## Ga2PBr (P-6m2, hexagonal)
PBE results
remark: doubtful: it includes the strain energy of another functional's geometry
ΔH_f: -0.29 eV per atom

## TiSiO4 (Cmmm, orthorhombic), biaxially strained by +2% in the (001) plane, cell otherwise fixed
rigid-ion Morse (force field) results
remark: without LO-TO splitting
highest phonon wavenumber at q = 0 (without LO–TO splitting): 905 cm⁻¹

## InAs (P63/mmc, hexagonal), under 4 GPa pressure
PET-OMat-S (machine-learned potential) results
average volume per atom: 22.7 Å³/atom
experiment: InAs (F-43m) at ambient pressure: volume = 27.79 Å³/atom (diffraction)

## Si5C7 (Amm2, orthorhombic), under 1 GPa pressure
rev-vdW-DF2 results
d_max from C to its first coordination shell: 1.759 Å
relative volume variation: -3.476 %

## TiSiC2 (Cm, monoclinic), +1.2% isotropic strain within the (001) plane
PBE results
d_max from C to its first coordination shell: 2.102 Å
perpendicular strain ε_⊥ along the (001) normal: -0.891 %

## PbSO3 (P21/m, monoclinic), uniaxially strained by -2% along [001]
PBE results
calculated smallest valence-to-conduction band gap at the same k-point: 3.390 eV

## AgMg2GaS4 (Pmn21, orthorhombic)
SevenNet-l3i5 (machine-learned potential) results
lowest Γ-point phonon frequency excluding acoustic modes (imaginary reported as negative): 39.76 cm⁻¹

## CaHfO2S (P4/mmm), at 3 GPa
SevenNet-l3i5 (machine-learned potential) results
remark: without LO-TO splitting
highest phonon wavenumber at q = 0 (without LO–TO splitting): 516 cm⁻¹

## SiAl2 (P-3m1, trigonal)
PBE results
calculated energy gap: 0.00 eV

## Ta5N6 (P63/mcm, hexagonal), uniaxially strained by +0.5% along [11-20]
PET-OMAD-S (machine-learned potential) results
strain energy per atom: 0.333 meV/atom
stress along the uniaxial loading direction (positive for tension): 1.978 GPa

## GeSi3 (Pmn21, orthorhombic), -0.75% isotropic strain within the (001) plane
PBEsol results
remark: without LO-TO splitting
highest phonon wavenumber at q = 0 (without LO–TO splitting): 499 cm⁻¹
experiment: Si0.75Ge0.25 (diamond-type random alloy, Fd-3m): highest zone-centre phonon = 502 cm⁻¹ (film, 300 K, Raman scattering)

## cubic perovskite BaZrO3
PBEsol results
lowest Γ-point phonon frequency excluding acoustic modes (imaginary reported as negative): 88.52 cm⁻¹

## BaCaHf2O6 (Pm, monoclinic)
SevenNet-l3i5 (machine-learned potential) results
lowest Γ-point phonon frequency excluding acoustic modes (imaginary reported as negative): 55.05 cm⁻¹

## YInN2 (P4/nmm, tetragonal), uniaxially strained by -1.6% along [110]
vdW-DF-C09 results
calculated energy gap: 0.64 eV

## HfGeTiSiO8 (I-4m2, tetragonal), under 5 GPa pressure
PBEsol results
calculated smallest valence-to-conduction band gap at the same k-point: 1.316 eV

## Fe (I4/mmm), +2% biaxial strain in the (001) plane
MACE-MPA-0 (machine-learned potential) results
remark: doubtful
strain energy per atom: 1.786 meV/atom
mean biaxial stress (tension positive): 1.060 GPa